Calculations on La2AsBi (Fd-3m) with PBEsol yield a volume per atom of 31.7 Å^3/atom.

Calculations on K2CdGe (Cmcm) (at 2 GPa) with SCAN+rVV10 yield a volume per atom of 29.8 Å^3/atom.

Calculations on PtIrNi (No. 74) (at 4.5 GPa) with PBEsol yield a volume per atom of 13.4 Å^3/atom.

Calculations on W<sub>2</sub>NbS<sub>3</sub>Te<sub>3</sub> (No. 8) (-1.2% biaxial strain in the (100) plane) with rVV10 yield a volume per atom of 23.2 Å^3/atom.

With vdW-DF-cx, we obtain for PbTiH4 (R-3m) a volume per atom of 10.9 Å^3/atom.

With SCAN, we obtain for TaRu (P4/mmm) (+1.5% uniaxial strain along [001]) a volume per atom of 15.5 Å^3/atom. Experiment gives unstrained TaRu (P4/mmm) a volume of 15.79 Å³/atom (diffraction).

Calculations on WPO<sub>4</sub>F (No. 15) (-1% biaxial strain in the (001) plane) with PBEsol yield a volume per atom of 13.2 Å^3/atom.

Calculations on CuCs<sub>2</sub>Cl<sub>3</sub>Br (No. 107) with PBEsol yield a volume per atom of 30.0 Å^3/atom.

Calculations on Ga<sub>4</sub>AuSb (No. 166) with PET-MAD-S 1.6 (machine-learned potential) yield a volume per atom of 21.6 Å^3/atom.

With EAM (force field), we obtain for FeCo (No. 12) a volume per atom of 11.3 Å^3/atom. In experiments on FeCo (Pm-3m), the volume is 11.66 Å³/atom (diffraction).

Calculations on Pd2PtNi3 (R-3m) with r2SCAN yield a volume per atom of 13.2 Å^3/atom.

Calculations on C<sub>12</sub>H<sub>14</sub>N<sub>4</sub>O<sub>2</sub> (No. 14) (at 3 GPa) with rVV10 yield a volume per atom of 7.7 Å^3/atom. Experimentally, C12H14N4O2 (P21/c) at ambient pressure has a volume of 9.33 Å³/atom (288 K, diffraction).